Simulation summary

F3 Pb1 in R-3 | DFT (PBE) | atomic volume: 23 Å³/atom
K2Se3 in P21212, no spin | r2SCAN meta-GGA | atomic volume: 31 Å³/atom; vs expt.: K2Se3 (Cmc21): volume 30.89 Å³/atom (diffraction)
B1 C3 N3 Sr2 in P21/m | r2SCAN meta-GGA | atomic volume: 16 Å³/atom
TlHgO2Cl in C2/m | HSE06 hybrid DFT | atomic volume: 18 Å³/atom
ZnP2O6 in C2 | DD-r2SCANH with spin-orbit coupling | offset of the lowest direct gap above the band gap computed with DD-r²SCANH: 0.03 eV
Cl4 K1 Mo1 in Cmc21 | r2SCAN+U+rVV10 | computed minimum direct band gap: 2.53 eV
C2 K1 O6 Sc1 in R-3 | r2SCAN meta-GGA | net spin moment: 0.0 μ_B/atom
Ge2 Li1 Mn3 Y3 in P-62m | r2SCAN meta-GGA | net spin moment: 0.0 μ_B/atom
Li1 O8 V4 in I-4m2, nonmagnetic calculation | r2SCAN meta-GGA | atomic volume: 10 Å³/atom
Ca1 F6 Hf1 in Fm-3m | DFT (PBE) | formation enthalpy: -3.9 eV per atom
B1 Ru3 Ta1 in Pm-3m | r2SCAN meta-GGA | calculated density: 12.44 g cm⁻³ | ΔE vs. competing phases: 92 meV atom⁻¹ | cohesive energy of the solid: 6.95 eV per atom | density of states at the Fermi energy: 0.25 per eV per atom
F4 K3 S2 Sb1 in P-1 | r2SCAN meta-GGA | net spin moment: 0.0 μ_B/atom
Ba1 H3 Na1 in Pm-3m | r2SCAN meta-GGA | formation enthalpy: -0.5 eV per atom
As1 Cd3 Cl3 in Pnma | r2SCAN+rVV10 | net spin moment: 0.0 μ_B/atom
As1 Ca2 Cd1 P1 in Cmc21 | r2SCAN meta-GGA | net spin moment: 0.0 μ_B/atom
Ca1 Fe12 in I4/mmm | r2SCAN meta-GGA | formation enthalpy: 0.1 eV per atom
Ba1 Pd2 Zn2 in I4/mmm | r2SCAN meta-GGA | calculated density: 7.54 g cm⁻³ | ΔE vs. competing phases: 58 meV atom⁻¹ | cohesive energy of the solid: 3.16 eV per atom | density of states at the Fermi energy: 0.34 per eV per atom
SrTh2I6 in P-3m1 | r2SCAN+rVV10 | net spin moment: 0.0 μ_B/atom
CaAl2S4 (calcium thioaluminate) in I-4 | HSE06 hybrid DFT | net spin moment: 0.0 μ_B/atom
Ca1 Cr1 O4 Rh1 in P21/m | r2SCAN+U | largest atom-resolved magnetic moment: 2.46 Bohr magnetons | saturation magnetisation μ_0M_s: 0.00 T | E(lowest non-FM order) − E(FM): -24 meV per magnetic atom
Cs1 Fe1 Ge1 O4 in C2 | r2SCAN+U | net spin moment: 0.0 μ_B/atom
Be1 Cr2 O7 in P42/m, nonmagnetic calculation | r2SCAN+U | calculated density: 1.50 g cm⁻³
Co1 Li2 O8 W2 in P-1 | r2SCAN+U | formation enthalpy: -2.2 eV per atom
Hg1 P2 in Pna21 | r2SCAN+rVV10 | formation enthalpy: 0.0 eV per atom